Simulation summary

At the DFT (r2SCAN) level, Sc<sub>2</sub>Ni<sub>2</sub>N<sub>3</sub>I<sub>3</sub> [P-6m2] shows a net spin moment of 0.33 μ_B/atom. At the DFT (r2SCAN) level, PbHfO2 [R3m] (remark: doubtful: it includes the strain energy of another functional's geometry) shows an E<sub>form</sub> of -2.13 eV per atom. At the DFT-PBE level, CrTi<sub>2</sub>HfN<sub>4</sub> [Pmmm] shows a near-Fermi-level density of states (DOS, window half-width ≈ 0.2 eV) of 0.392 states/eV per atom, an electron spin polarization in an energy window around E<sub>F</sub> of -5.59 % and a maximum local spin moment of 1.969 Bohr magnetons. According to DFT (r2SCAN), InScAl<sub>2</sub>N<sub>4</sub> [P3m1] (remark: without LO-TO splitting) has a maximum zone-center phonon frequency (no LO-TO splitting) of 773 cm^-1. According to DFT-PBEsol, KLaTi<sub>2</sub>O<sub>6</sub> [Amm2] has an a-axis length of 7.792 Å, a unit-cell edge length b of 5.489 Å, a lattice constant c of 5.489 Å, a D<sub>calc</sub> of 5.230 g/cc and a nearest-neighbor distance averaged over all atoms of 2.078 Å. According to DFT-PBE, ZrTi<sub>3</sub>Si<sub>3</sub>Ge [Pm] (+1.6% (001) biaxial strain) has a mean atomic volume of 16.4 Å3/atom. According to SevenNet-0 (machine-learned potential), HfSi3C4 [P3m1] (remark: doubtful: the cell is unstable against strain in DFT) has an elastic constant C<sub>44</sub> of 52.68 GPa. At the DFT-PBEsol level, Sc2InN3 [C2/m] (+1.5% uniaxial strain along [001], other dimensions held) shows a nearest-neighbor distance averaged over all atoms of 2.244 Å, a shortest In–neighbor distance in the first coordination shell of 2.297 Å and a first-shell In bond distance (max.) of 2.347 Å. According to PET-OMat-S (machine-learned potential), Zn<sub>6</sub>SeS<sub>2</sub>Te<sub>3</sub> [P31m] (+1.6% equibiaxial strain in (0001), other strain components zero) (remark: without LO-TO splitting) has a maximum zone-center phonon frequency (no LO-TO splitting) of 269 cm^-1. According to PET-OMAD-S (machine-learned potential), HfV<sub>2</sub>Si<sub>6</sub> [C222] (remark: without LO-TO splitting) has a maximum zone-center phonon frequency (no LO-TO splitting) of 418 cm^-1. At the DFT-PBEsol level, HfNb3WC5 [R3m] (+1% biaxial strain in the (0001) plane, other dimensions held) shows a nearest-neighbor distance averaged over all atoms of 2.227 Å, a shortest C–neighbor distance in the first coordination shell of 2.176 Å and a first-shell C bond distance (max.) of 2.292 Å. According to DFT-PBE, SrBaZr2O6 [P4/mmm] has a mean atomic volume of 14.8 Å3/atom. At the DFT-PBEsol level, AlN [P6<sub>3</sub>/mmc] shows an a-axis length of 2.838 Å, a lattice constant c of 4.860 Å, a D<sub>calc</sub> of 4.015 g/cc, a nearest-neighbor distance averaged over all atoms of 2.040 Å, a shortest N–neighbor distance in the first coordination shell of 2.040 Å and a first-shell N bond distance (max.) of 2.040 Å. As measured, AlN (hexagonal, P63mc) has a density of 3.26 g/cm³ (theoretical). According to DFT-PBEsol, NiO [Cmcm] has a calculated band gap E<sub>g</sub> of 0.00 eV. As measured, NiO (rocksalt (cubic), Fm-3m) has a band gap of 4.3 eV. At the DFT-PBE level, YSc [P-6m2] (+2.4% (0001) biaxial strain) shows a calculated band gap E<sub>g</sub> of 0.00 eV. According to HSE06@PBE, Ge₂SeSO₆ [Pm, monoclinic] has a calculated band gap E<sub>g</sub> of 3.83 eV. At the GFN1-xTB (tight binding) level, 2H-WSe<sub>2</sub> ([1-100] axis strained uniaxially by +0.8%) shows a mean atomic volume of 19.0 Å3/atom. Measurements on unstrained WSe2 (P63/mmc) find a volume of 20.15 Å³/atom (diffraction). At the rev-vdW-DF2 level, HgBr<sub>2</sub> [P4<sub>2</sub>/nmc] (-1% (001) biaxial strain) shows a strain-induced change in total energy of 0.366 meV per atom and a half-trace of the in-plane stress tensor (compression negative) of -0.160 GPa. According to MEAM (force field), 14H-SiC [P3m1] (-3.6% (0001) biaxial strain) has a strain-induced change in total energy of 46.96 meV per atom and a half-trace of the in-plane stress tensor (compression negative) of -20.42 GPa. At the DFT-PBEsol level, GeZnO<sub>2</sub> [P3m1] shows a D<sub>calc</sub> of 4.946 g/cc, a nearest-neighbor distance averaged over all atoms of 1.985 Å, an a-axis length of 3.221 Å, a lattice constant c of 19.06 Å and a mean distance between the germanium site and the 4 closest atoms of 2.285 Å. At the SevenNet-l3i5 (machine-learned potential) level, orthorhombic PdGe shows a mean atomic volume of 16.7 Å3/atom. When it is measured, the volume is 15.75 Å³/atom (diffraction). According to PET-OMat-S (machine-learned potential), YScNi2Ga10 [Pmmm] has a mean atomic volume of 17.1 Å3/atom. According to DFT-PBEsol, ordered Cd<sub>0.6</sub>Hg<sub>0.4</sub>Se [I-4m2] (-3.6% (110) biaxial strain) has a strain along the (110) plane normal of 5.123 %. At the SevenNet-0 (machine-learned potential) level, berlinite (AlPO<sub>4</sub>) shows a mean atomic volume of 13.8 Å3/atom. In experiments on it, the volume is 12.86 Å³/atom (diffraction).